Relaxed structures from a DFT study of interstitial Fe in HfO2 (P21/c)

They can include metastable forms, forms that only their symmetry keeps from distorting, and reference structures, such as a clean host or a free molecule. Many lattices were held, and may come from another functional.

A supercell with the defect (1 Fe, 24 Hf and 48 O atoms, charge +2, net moment 2 μB), relaxed in r2SCAN:
73
Lattice="5.95 -5.1583 -5.2013 5.95 5.1583 -5.2013 9.3195 0 5.1823" pbc="T T T"
Hf 12.569 0.203 -8.754
O 11.133 1.366 -7.852
O 11.67 -1.331 -7.66
O 13.494 0.83 -6.989
O 8.41 0.878 -6.974
Hf 10.088 -0.219 -6.679
Hf 15.258 -0.188 -6.729
Hf 7.218 2.35 -6.292
O 14.105 -1.729 -6.066
O 8.954 -1.742 -5.998
O 8.97 3.53 -6.008
O 15.873 1.248 -5.334
O 10.776 1.252 -5.285
O 6.216 -1.252 -5.124
O 11.283 -1.251 -5.09
O 16.384 -1.241 -5.12
O 6.182 3.911 -5.068
O 8.022 -3.53 -4.401
O 8.038 1.742 -4.411
O 13.086 1.73 -4.382
Hf 9.774 -2.351 -4.117
Hf 14.827 -2.364 -4.143
Hf 9.788 2.729 -4.109
Hf 14.81 2.794 -4.129
Hf 6.904 0.219 -3.73
Hf 11.943 0.202 -3.677
Hf 17.014 0.224 -3.71
O 8.509 4.321 -3.501
O 8.582 -0.878 -3.435
O 13.659 -0.85 -3.444
O 18.74 -0.832 -3.423
O 10.354 -3.842 -2.737
O 5.322 1.331 -2.749
O 10.36 1.316 -2.698
O 15.443 1.337 -2.729
O 5.859 -1.366 -2.557
O 10.868 -1.337 -2.498
O 15.951 -1.317 -2.529
O 10.829 3.821 -2.528
O 12.651 -4.312 -1.805
O 7.571 0.832 -1.804
O 12.652 0.85 -1.783
Hf 4.422 -0.203 -1.656
O 2.533 0.838 -1.707
Hf 14.368 -0.203 -1.55
Hf 9.297 -0.224 -1.517
Hf 6.428 -2.798 -1.06
Hf 11.501 -2.794 -1.098
Hf 16.523 -2.73 -1.118
Hf 6.447 2.371 -1.084
Hf 11.484 2.364 -1.084
O 8.145 -1.741 -0.824
O 13.225 -1.731 -0.845
O 13.211 3.424 -0.826
O 14.993 -3.896 -0.089
O 4.859 1.247 -0.14
O 9.927 1.24 -0.107
O 15.028 1.251 -0.136
Fe 2.546 0 -0.004
O 5.368 -1.262 0.064
O 10.438 -1.249 0.107
O 12.217 -3.418 0.799
O 7.15 1.734 0.8
O 12.206 1.729 0.839
Hf 13.933 -2.361 1.035
Hf 13.914 2.787 1.058
Hf 5.997 0.211 1.5
Hf 11.054 0.188 1.502
O 7.71 -0.847 1.779
O 12.817 -0.83 1.762
O 9.532 1.337 2.503
O 10.007 -1.317 2.711
Hf 8.414 -0.211 3.676

A supercell with the defect (1 Fe, 48 Hf and 96 O atoms, charge +2, net moment 2 μB), relaxed in r2SCAN:
145
Lattice="-4.2297 10.3166 -5.1886 -4.2297 -10.3166 -5.1886 -6.8102 0 10.3962" pbc="T T T"
Hf -7.795 0.212 -8.731
O -8.684 -1.319 -7.643
O -6.837 -4.298 -6.975
O -6.873 0.857 -6.968
Hf -10.269 -0.212 -6.65
Hf -7.998 -2.793 -6.258
Hf -8.015 2.398 -6.241
O -6.271 -1.721 -6.047
O -6.281 3.436 -5.996
O -4.503 -9.051 -5.255
O -4.474 -3.914 -5.3
O -9.564 1.249 -5.278
O -4.48 1.249 -5.309
O -4.479 6.405 -5.295
O -9.075 -1.25 -5.087
O -7.268 -3.419 -4.374
O -7.254 1.746 -4.371
O -7.281 6.885 -4.368
Hf -5.587 -7.499 -4.106
Hf -10.623 -2.399 -4.124
Hf -5.532 -2.371 -4.121
Hf -5.531 2.807 -4.104
Hf -5.585 7.94 -4.101
Hf -8.435 -4.945 -3.67
Hf -3.344 -4.942 -3.667
Hf -8.37 0.211 -3.715
Hf -3.34 0.212 -3.671
Hf -8.435 5.367 -3.66
Hf -3.338 5.376 -3.674
O -6.712 -5.989 -3.406
O -11.765 -0.858 -3.397
O -6.665 -0.835 -3.436
O -6.707 4.31 -3.405
O -9.999 -3.839 -2.689
O -4.908 -3.826 -2.703
O -9.954 1.318 -2.722
O -4.9 1.336 -2.701
O -4.902 6.499 -2.7
O -4.999 -8.939 -2.647
O -4.41 -6.478 -2.487
O -9.41 -1.378 -2.53
O -4.395 -1.332 -2.489
O -9.507 3.817 -2.477
O -4.403 3.839 -2.487
O -7.697 -4.329 -1.77
O -2.604 -4.306 -1.786
O -7.703 0.826 -1.775
O -2.604 0.86 -1.774
O -7.702 6.006 -1.772
O -12.732 0.832 -1.689
Hf -10.844 -0.213 -1.634
Hf -5.974 -5.373 -1.506
Hf -5.963 -0.216 -1.512
Hf -5.973 4.949 -1.516
Hf -8.821 -2.818 -1.071
Hf -3.778 -2.795 -1.082
Hf -8.824 2.376 -1.076
Hf -3.783 2.368 -1.076
Hf -8.877 7.509 -1.073
O -7.141 -6.898 -0.802
O -7.116 -1.742 -0.82
O -2.046 -1.736 -0.813
O -12.258 -1.632 -0.784
O -7.128 3.431 -0.808
O -2.056 3.439 -0.813
O -7.155 8.57 -0.805
O -10.436 -3.897 -0.092
O -5.338 -3.913 -0.102
O -10.417 1.247 -0.121
O -5.346 1.248 -0.103
O -10.434 6.404 -0.089
O -5.336 6.408 -0.104
Fe -12.724 0 0.016
O -9.934 -6.403 0.123
O -4.843 -6.408 0.116
O -9.905 -1.266 0.079
O -4.833 -1.249 0.115
O -9.93 3.911 0.119
O -4.841 3.913 0.114
O -13.198 -3.422 0.818
O -8.123 -3.44 0.825
O -13.19 1.631 0.815
O -8.133 1.735 0.825
O -3.063 1.742 0.832
O -8.127 6.88 0.82
O -8.138 -8.596 0.871
Hf -6.41 -7.525 1.082
Hf -11.44 -2.434 1.102
Hf -6.396 -2.369 1.088
Hf -11.449 2.825 1.096
Hf -6.401 2.795 1.095
Hf -9.273 -4.954 1.531
Hf -9.277 0.21 1.516
Hf -4.216 0.216 1.524
Hf -9.283 5.384 1.529
O -12.717 -0.833 1.72
O -7.572 -6.019 1.799
O -7.575 -0.86 1.786
O -2.476 -0.827 1.788
O -12.677 4.262 1.8
O -7.575 4.305 1.798
O -10.849 -3.838 2.505
O -5.776 -3.839 2.499
O -10.87 1.327 2.482
O -5.784 1.331 2.501
O -10.864 6.484 2.508
O -10.37 -6.479 2.715
O -10.406 -1.334 2.689
O -5.279 -1.336 2.713
O -10.355 3.831 2.712
O -5.271 3.825 2.715
O -10.349 8.989 2.738
O -8.561 -4.312 3.427
O -8.572 0.841 3.414
O -3.514 0.835 3.448
O -8.542 6.054 3.42
Hf -11.946 -5.364 3.688
Hf -6.841 -5.376 3.686
Hf -11.926 -0.186 3.695
Hf -6.839 -0.213 3.683
Hf -11.936 4.932 3.691
Hf -6.835 4.942 3.68
Hf -9.779 -7.883 4.118
Hf -9.717 -2.792 4.13
Hf -9.715 2.364 4.124
Hf -4.647 2.37 4.133
Hf -9.77 7.491 4.123
O -8.021 -6.895 4.402
O -8.002 -1.727 4.391
O -8 3.432 4.388
O -6.202 1.242 5.109
O -10.783 -6.421 5.312
O -10.787 -1.243 5.299
O -5.699 -1.249 5.321
O -10.785 3.912 5.309
O -10.802 9.069 5.341
O -8.989 -3.433 6.02
O -8.988 1.726 6.018
Hf -7.275 -2.365 6.285
Hf -7.272 2.791 6.278
Hf -5.063 0.185 6.714
O -8.418 -0.842 6.994
O -8.428 4.312 6.982
O -6.583 1.333 7.72
Hf -7.712 -0.211 8.892

A supercell with the defect (1 Fe, 24 Hf and 48 O atoms, charge +2, net moment 2 μB), relaxed in PBEsol:
73
Lattice="5.9388 -5.1564 -5.1834 5.9388 5.1564 -5.1834 9.2859 0 5.1461" pbc="T T T"
Hf 12.541 0.208 -8.733
O 11.104 1.37 -7.818
O 11.65 -1.336 -7.648
O 13.459 0.816 -6.959
O 8.388 0.862 -6.935
Hf 10.074 -0.227 -6.659
Hf 15.225 -0.192 -6.709
Hf 7.189 -2.75 -6.266
Hf 7.196 2.343 -6.271
O 14.079 -1.746 -6.067
O 8.944 -1.762 -5.994
O 8.948 3.522 -6.001
O 10.747 1.248 -5.267
O 15.827 1.245 -5.316
O 6.206 -1.249 -5.113
O 11.265 -1.249 -5.089
O 16.347 -1.239 -5.121
O 6.181 3.913 -5.067
O 8.006 -3.524 -4.379
O 13.047 1.747 -4.362
O 8.01 1.76 -4.386
Hf 14.794 -2.36 -4.138
Hf 9.758 -2.344 -4.109
Hf 9.765 2.749 -4.114
Hf 14.777 2.798 -4.129
Hf 6.88 0.225 -3.721
Hf 11.906 0.212 -3.673
Hf 16.963 0.227 -3.708
O 13.631 -0.834 -3.459
O 8.481 4.33 -3.501
O 8.565 -0.864 -3.445
O 18.699 -0.815 -3.444
O 10.321 -3.837 -2.725
O 5.304 1.335 -2.732
O 10.326 1.325 -2.694
O 15.395 1.335 -2.726
O 5.85 -1.371 -2.562
O 10.845 -1.336 -2.508
O 15.913 -1.326 -2.54
O 10.803 3.825 -2.537
O 12.608 -4.327 -1.796
O 7.54 0.814 -1.79
O 12.608 0.832 -1.775
O 2.534 0.825 -1.696
Hf 4.413 -0.21 -1.647
Hf 14.333 -0.213 -1.56
Hf 9.277 -0.228 -1.526
Hf 6.405 -2.803 -1.065
Hf 11.463 -2.799 -1.105
Hf 6.425 2.365 -1.086
Hf 11.446 2.359 -1.096
O 13.192 -1.748 -0.872
O 13.182 3.406 -0.854
O 8.132 -1.757 -0.846
O 14.938 -3.897 -0.098
O 4.834 1.242 -0.13
O 9.893 1.237 -0.113
O 14.975 1.248 -0.145
O 5.363 -1.261 0.047
Fe 2.538 -0.001 -0.007
O 10.413 -1.246 0.083
O 12.169 -3.401 0.796
O 7.119 1.749 0.803
O 12.161 1.745 0.833
Hf 13.896 -2.355 1.015
Hf 13.876 2.79 1.035
Hf 5.971 0.215 1.488
Hf 11.015 0.191 1.475
O 7.692 -0.83 1.746
O 12.781 -0.817 1.725
O 9.498 1.33 2.487
O 9.98 -1.32 2.674
Hf 8.391 -0.216 3.645
